Simulation summary

glaserite-type K3NaMo2O8 (space group P-3m1, no. 164), neutral oxygen-site vacancy (2-fold site), 42-atom supercell by r²SCANh → theoretical largest spacing between adjacent energy levels near the Fermi level 2.995 eV, theoretical energy separation between the highest filled and lowest empty states 2.995 eV
InGa3TeSe3 (space group P3m1) by HSE06+D3(BJ) → theoretical largest spacing between adjacent energy levels near the Fermi level 1.184 eV, theoretical energy separation between the highest filled and lowest empty states 1.184 eV
monoclinic Cd3Ga2GeO8 (space group Cm, no. 8) by DFT-HSE06 → theoretical largest spacing between adjacent energy levels near the Fermi level 2.079 eV, theoretical energy separation between the highest filled and lowest empty states 2.079 eV
Cs3MnI5 (space group I4/mcm) by DFT-HSE06 → theoretical largest spacing between adjacent energy levels near the Fermi level 4.306 eV, theoretical energy separation between the highest filled and lowest empty states 4.306 eV, largest local spin magnetic moment μ_spin 4.598 μ_B
monoclinic Hg3PI3 (space group Pm, no. 6) by DFT-HSE06 → theoretical largest spacing between adjacent energy levels near the Fermi level 1.629 eV, theoretical energy separation between the highest filled and lowest empty states 1.629 eV
rhombohedral MgGeSn2O6 (space group R3, no. 146), substitutional lead on the tin site (site 2 of 2), substituted fraction x = 1/8 by GW (G₀W₀@HSE06) → theoretical largest spacing between adjacent energy levels near the Fermi level 2.611 eV, theoretical energy separation between the highest filled and lowest empty states 2.611 eV
rocksalt SrO (space group Fm-3m, no. 225), substitutional lead on the strontium site, substituted fraction x = 1/16 by LDA+U → theoretical largest spacing between adjacent energy levels near the Fermi level 2.495 eV, theoretical energy separation between the highest filled and lowest empty states 2.495 eV; vs experiment: undoped SrO (Fm-3m): band gap = 5.7 eV
MgCd3O4 (space group Cmmm), neutral Cd vacancy (site 1 of 2), 32-atom cell by SCAN → theoretical largest spacing between adjacent energy levels near the Fermi level 0.768 eV, theoretical energy separation between the highest filled and lowest empty states 0.000 eV
monoclinic scandium copper oxide (Sc6Cu2O) (space group P2_1/c, no. 14) by DFT-HSE06 → theoretical largest spacing between adjacent energy levels near the Fermi level 0.245 eV, theoretical energy separation between the highest filled and lowest empty states 0.245 eV
PbCd5Se6 (space group R3), As substituting for Se (site 2 of 4), 1 in 24 by PBEsol+D3(BJ) → theoretical largest spacing between adjacent energy levels near the Fermi level 0.621 eV, theoretical energy separation between the highest filled and lowest empty states 0.000 eV
monoclinic In4Al4P3As5 (space group Cm, no. 8), neutral indium-on-aluminum antisite (next to 4 As), 32-atom supercell by DFT-HSE06 → theoretical largest spacing between adjacent energy levels near the Fermi level 1.580 eV, theoretical energy separation between the highest filled and lowest empty states 1.580 eV
cubic zinc oxide (ZnO) (space group F-43m, no. 216), substitutional germanium on the zinc site, substituted fraction x = 1/16 by DD-r²SCANH → theoretical largest spacing between adjacent energy levels near the Fermi level 1.541 eV, theoretical energy separation between the highest filled and lowest empty states 1.007 eV; vs experiment: undoped ZnO (zinc blende, F-43m): band gap = 3.27 eV
cubic In2Ge2O7 (space group Fd-3m, no. 227), substitutional bromine on the oxygen site (4-fold site), substituted fraction x = 1/28 by DFT-HSE06 → theoretical largest spacing between adjacent energy levels near the Fermi level 2.484 eV, theoretical energy separation between the highest filled and lowest empty states 0.000 eV; vs experiment: undoped In2Ge2O7 (C2/m): band gap = 4.43 eV
chalcopyrite AgAlS2 (space group I-42d) by DD-r²SCANH → theoretical largest spacing between adjacent energy levels near the Fermi level 3.778 eV, theoretical energy separation between the highest filled and lowest empty states 3.778 eV; vs experiment: band gap = 3.13 eV (single crystal, room-temperature gap)
Sr3Al2As4 (space group C2/c), Ti substituting for Al, 1 in 8 by DFT-r2SCAN (remark: doubtful) → theoretical largest spacing between adjacent energy levels near the Fermi level 0.825 eV
wurtzite-stannite Cu2CdSnS4 by rVV10 → theoretical largest spacing between adjacent energy levels near the Fermi level 0.458 eV, theoretical energy separation between the highest filled and lowest empty states 0.017 eV; vs experiment: Cu2CdSnS4 (stannite, I-42m): band gap = 1.24 eV (300 K, direct, average or recommended value)
chalcopyrite CuAlTe2, substitutional germanium on the tellurium site, 12.5% Ge-doped by AK13 → theoretical largest spacing between adjacent energy levels near the Fermi level 1.233 eV, theoretical energy separation between the highest filled and lowest empty states 0.000 eV; vs experiment: undoped CuAlTe2 (I-42d): band gap = 2.06 eV (approximate)
hexagonal InGaSeTe (space group P6_3mc, no. 186), substitutional zinc on the indium site, substituted fraction x = 1/8 by PBEsol+D3(BJ) (remark: doubtful) → theoretical largest spacing between adjacent energy levels near the Fermi level 0.216 eV
hexagonal Bi2Ge3O9 (space group P6_3/m, no. 176), substitutional arsenic on the bismuth site, substituted fraction x = 1/4 by HISS → theoretical largest spacing between adjacent energy levels near the Fermi level 5.507 eV, theoretical energy separation between the highest filled and lowest empty states 5.507 eV
triclinic GaAsS3Se (space group P1, no. 1), neutral interstitial helium atom, 36-atom supercell by HSE12 → theoretical largest spacing between adjacent energy levels near the Fermi level 2.840 eV, theoretical energy separation between the highest filled and lowest empty states 2.840 eV
chalcopyrite MgSiAs2 (space group I-42d, no. 122), substitutional tin on the arsenic site, 3.12% Sn-doped by DFT-HSE06 → theoretical largest spacing between adjacent energy levels near the Fermi level 0.924 eV, theoretical energy separation between the highest filled and lowest empty states 0.924 eV, M_tot per cell 1 μ_B, largest local spin magnetic moment μ_spin 0.202 μ_B; vs experiment: undoped MgSiAs2 (I-42d): optical gap = 1.83 eV (at an unstated temperature)
Ga7AlTeSe7 (space group P3m1) by HSE12s → theoretical largest spacing between adjacent energy levels near the Fermi level 1.413 eV, theoretical energy separation between the highest filled and lowest empty states 1.413 eV
MgCdSTe (space group I212121), Cl substituting for S, 1 in 8 by PBEsol+D3(BJ) → theoretical largest spacing between adjacent energy levels near the Fermi level 1.218 eV, theoretical energy separation between the highest filled and lowest empty states 0.000 eV
rhombohedral AlB3P4 (space group R3m, no. 160), neutral boron-site vacancy (site 1 of 3), 32-atom supercell by GFN1-xTB (tight binding) → theoretical largest spacing between adjacent energy levels near the Fermi level 0.790 eV, theoretical energy separation between the highest filled and lowest empty states 0.000 eV